Task: estimate the r²SCAN+rVV10 result for LuAuTe2 (P-421m).
Answer: average volume per atom 27 A^3/atom

Task: estimate the r²SCAN+rVV10 result for Nb3P2Te2 (R-3m).
Answer: average volume per atom 21 A^3/atom

Q: What does r2SCAN give for Li2BaGeS4 (I-42m)?
A: The average volume per atom is 23 A^3/atom.

Task: estimate the rev-vdW-DF2 result for BeICl (C2/c).
Answer: average volume per atom 29 A^3/atom

Task: estimate the optB86b-vdW result for BiAuTe3 (R3m).
Answer: average volume per atom 29 A^3/atom

Task: estimate the r2SCAN result for WRu2B5 (P-6m2).
Answer: average volume per atom 9 A^3/atom

Task: estimate the r²SCAN+rVV10 result for LiGaGe2N4 (I-4).
Answer: average volume per atom 11 A^3/atom

Q: What does r2SCAN give for NaSc4P4 (P4/nmm)?
A: The average volume per atom is 21 A^3/atom.

Q: What does r2SCAN give for TlWSbO6 (Ima2)?
A: The average volume per atom is 15 A^3/atom.

Q: What does PBEsol give for TiRuRhIn (F-43m)?
A: The average volume per atom is 15 A^3/atom.

Q: What does r2SCAN give for LaHgAlSe4 (Ama2)?
A: The average volume per atom is 27 A^3/atom.

Q: What does PBE give for Lu2Sc2NH4 (P-3m1)?
A: The average volume per atom is 12 A^3/atom.

Q: What does r2SCAN give for WC-type ReC?
A: The average volume per atom is 10 A^3/atom.

Task: estimate the r2SCAN result for CaAl2O(BO3)2 (R32).
Answer: average volume per atom 13 A^3/atom

Q: What does rev-vdW-DF2 give for BiMgI2 (R-3m)?
A: The average volume per atom is 36 A^3/atom.

Q: What does HSE06 give for LiBeAs (Pnma)?
A: The average volume per atom is 14 A^3/atom.
When LiBeAs (P4/nmm) is measured, the volume is 14.57 Å³/atom (diffraction).

Q: What does r²SCAN+rVV10 give for NaScSe2 (P3m1)?
A: The average volume per atom is 25 A^3/atom.

Task: estimate the r2SCAN result for Ti3AlC2 (P63/mmc).
Answer: average volume per atom 13 A^3/atom

Task: estimate the r2SCAN result for BaPd3Be2 (P6/mmm).
Answer: average volume per atom 16 A^3/atom

Q: What does r2SCAN give for Y3Ir4Zn7 (Immm)?
A: The average volume per atom is 18 A^3/atom.

Q: What does r2SCAN give for YRhGeH2 (P63/mmc)?
A: The average volume per atom is 13 A^3/atom.

Q: What does r2SCAN give for TlSrPOS3 (Pnma)?
A: The average volume per atom is 25 A^3/atom.

Q: What does HSE06 give for Ra2SrF6 (Immm)?
A: The average volume per atom is 20 A^3/atom.

Task: estimate the rev-vdW-DF2 result for Li2B3N3Br2 (P321).
Answer: average volume per atom 16 A^3/atom